crystal & space group & experimental value & method & volume per atom [Å^3/atom] \\
\hline
cubic europium hexaboride & Pm$\bar{3}$m & volume 10.51 Å³/atom (diffraction) & DFT (r2SCAN) & 10.2 \\
rock-salt tin selenide & Fm$\bar{3}$m & volume 27.27 Å³/atom (diffraction) & HSE06+D3 & 25.7 \\
rhombohedral La$_{6}$TeO$_{12}$ & R$\bar{3}$ & - & DFT (r2SCAN) & 16.2 \\
hexagonal Zr$_{5}$Rh$_{3}$N & P6$_{3}$/mcm & - & DFT (r2SCAN) & 17.1 \\
ScW2C & I4/mmm & - & r²SCANh & 14.7 \\
Ti3W2Zn & P-3m1 & - & DFT (r2SCAN) & 15.6 \\
Ga4GeS4 & I-4 & - & DFT (r2SCAN) & 22.2 \\
orthorhombic TlCuHfTe$_{3}$ & Cmcm & - & r²SCAN+rVV10 & 27.7 \\
triclinic KNbWO$_{6}$ & P1 & - & DFT (r2SCAN) & 15.7 \\
orthorhombic RbAc$_{2}$CuSeS$_{3}$ & Cmcm & - & DFT (r2SCAN) & 29.8 \\
orthorhombic LaGeH & Cmcm & - & DFT (r2SCAN) & 18.5 \\
orthorhombic tin(II) iodide & Pmma & - & optB86b-vdW & 41.0 \\
orthorhombic MgHSCl & Pmn2$_{1}$ & - & DFT (r2SCAN) & 17.5 \\
Cs3NbF8 & I-42m & - & DFT (r2SCAN) & 19.3 \\
trigonal hafnium monohydride & P$\bar{3}$m1 & - & DFT (PBEsol) & 12.0 \\
rhombohedral sodium hydrogen selenide & R3m & - & r²SCAN+rVV10 & 18.8 \\
rhombohedral NaTlO & R3m & - & r²SCAN+rVV10 & 18.4 \\
orthorhombic ordered In$_{0.5}$Ga$_{0.5}$S & Pmn2$_{1}$ & - & r²SCAN+rVV10 & 22.0 \\
InI & Fm-3m & InI (Cmcm): volume 37.20 Å³/atom (diffraction) & r²SCAN+rVV10 & 40.7 \\
orthorhombic Rb$_{2}$Na$_{3}$(CN$_{2}$)$_{2}$(N$_{3}$) & Fmmm & - & DFT (r2SCAN) & 15.0 \\
monoclinic bismuth orthoborate & P2$_{1}$/c & volume 13.07 Å³/atom (diffraction) & hybrid DFT (HSE06) & 13.3 \\
Pb6Bi & R-3m & - & r²SCAN+rVV10 & 30.6 \\
tetragonal BaZnSb$_{2}$ & I4/mmm & - & DFT (r2SCAN) & 30.3 \\
ZrSnN2 & R3m & - & DFT (r2SCAN) & 16.5 \\
monoclinic Cs$_{5}$TaCu$_{2}$P$_{4}$ & P2$_{1}$/c & - & DFT (r2SCAN) & 34.0 \\
monoclinic Li$_{4}$Ba$_{3}$Si$_{2}$N$_{6}$ & C2/m & - & DFT (r2SCAN) & 13.4 \\
monoclinic KSbS$_{2}$ & C2/c & - & vdW-DF-cx & 28.6 \\
TlCuTe & Pnma & - & r²SCAN+rVV10 & 24.1 \\
TiSiN2F & R3m & - & r²SCAN+rVV10 & 10.8 \\
monoclinic Rb$_{3}$TaO$_{4}$ & Cm & - & r²SCAN+rVV10 & 22.2 \\
tetragonal BaPoI & P4/nmm & - & r²SCAN+rVV10 & 40.0 \\
tetragonal NaCaCuO$_{2}$ & I4mm & - & LAK & 14.2 \\